DFT results

[MACE-MPA-0 (machine-learned potential)] rhombohedral Pd2NiAu [R-3m] (remark: without LO-TO splitting): top zone-centre optical mode = 237 cm⁻¹
[BLYP] trigonal Ni2CuIn2(11-20) surface [P3m1], 8.4 Å film (remark: doubtful: it includes the strain energy of another functional's geometry): surface energy σ = 0.47 J m⁻²
[HSE06] monoclinic AgGaOS(001) surface [P2_1/c], 11.6 Å film: theoretical smallest valence-to-conduction band gap at the same k-point = 2.845 eV
[r2SCAN+D3(BJ)] ZnSeO3 [Pnma], Cd substituting for Zn, 1 in 8: theoretical largest energy gap near the Fermi level = 4.133 eV, theoretical energy separation between the highest filled and lowest empty states = 4.133 eV
[LDA] La3SO3 [R-3], neutral S vacancy, 28-atom cell, from the pure elements (remark: doubtful: it includes the strain energy of another functional's geometry): defect formation energy = 5.26 eV
[r2SCAN] orthorhombic K2Ag2TiS4 [C222], neutral Ag on the Ti site (Ag_Ti), 36-atom cell: theoretical largest energy gap near the Fermi level = 1.823 eV, theoretical energy separation between the highest filled and lowest empty states = 0.000 eV
[r2SCAN] CaSc4Ga5 [P4/mmm]: ΔEf = -0.61 eV per atom
[WC] tetragonal CaFeNiAs2(100) surface [I-4m2], 7.9 Å film (remark: not the ground state): theoretical band-gap energy = 0.00 eV
[r2SCAN] CaNb2O6 [C2/m], (010) surface, 5.7 Å film: theoretical smallest valence-to-conduction band gap at the same k-point = 3.880 eV
[r2SCAN] Ti4In2C [I41/amd]: near-Fermi-level density of states (DOS, window half-width ≈ 0.4 eV) = 0.728 states/eV per atom
[r2SCAN+D3(BJ)] BiN9 [P-1]: a-axis length = 6.441 Å, unit-cell edge length b = 6.782 Å, cell parameter along the c axis = 6.831 Å
[HSE06] triclinic K2GeSe3 [P-1], substitutional Cl impurity at the Se site (Cl_Se) (site 1 of 3), 1 in 18: theoretical largest energy gap near the Fermi level = 1.204 eV, theoretical energy separation between the highest filled and lowest empty states = 1.204 eV, net spin magnetisation per cell = 1 μ_B, largest atomic spin magnetic moment = 0.210 μ_B
[PBEsol+SOC] orthorhombic NaAgO [Cmme], substitutional Co impurity at the Ag site (Co_Ag), 1 in 8: net spin magnetisation per cell = 1.998 μ_B, largest atomic spin magnetic moment = 1.797 μ_B, magnitude of the largest atomic orbital magnetic moment = 0.141 μ_B
[r2SCAN-L] orthorhombic ordered Mg0.25Zn0.75O [Cmcm], neutral O vacancy (V_O) (site 1 of 2), 32-atom cell: theoretical largest energy gap near the Fermi level = 2.139 eV, theoretical energy separation between the highest filled and lowest empty states = 2.139 eV [experiment: Mg0.25Zn0.75O (alloy, wurtzite, P63mc): band gap 3.8 eV (film, 300 K, optical absorption)]
[PBEsol] trigonal In3AlN3P(11-20) surface [P3m1], 5.3 Å film: surface energy σ = 0.86 J m⁻²
[r2SCAN] tetragonal VIr, substitutional Pt impurity at the Ir site (Pt_Ir), 1 in 16: a-axis length = 2.736 Å, cell parameter along the c axis = 3.652 Å, mean dopant-site bond length (CN = 12) = 2.713 Å, change in cell volume per atom = 0.193 %
[r2SCAN] tetragonal ordered Ba0.25Ca0.75Se(110) surface [P4/mmm], 6.1 Å film: theoretical band-gap energy = 2.56 eV
[r2SCAN] orthorhombic CdZn2Te3 [Cmc2_1]: electron effective mass m* = 0.11 m₀
[r2SCAN] monoclinic Ba2GeNAs(010) surface [P2_1/m], 8.4 Å film: surface energy σ = 0.44 J m⁻²
[LDA] orthorhombic SrHN(001) surface [Cmcm], 10.8 Å film: electron affinity (EA) = 1.79 eV
[AM05+U+SOC] tetragonal LiCaUF8 [I-4] (remark: doubtful): largest atomic spin magnetic moment = 0.358 μ_B, magnitude of the largest atomic orbital magnetic moment = 0.392 μ_B
[LDA] tetragonal AgCuAl2S4 [I-42m], substitutional In impurity at the Al site (In_Al), 1 in 8: theoretical largest energy gap near the Fermi level = 0.874 eV, theoretical energy separation between the highest filled and lowest empty states = 0.874 eV
[HSE06] tetragonal RuPt3(110) surface [P4/mmm], 9.7 Å film: theoretical band-gap energy = 0.00 eV
[BEEF-vdW] trigonal CoPt2Ni2Si4 [P3m1] (remark: doubtful: it includes the strain energy of another functional's geometry): ΔEf = -0.25 eV per atom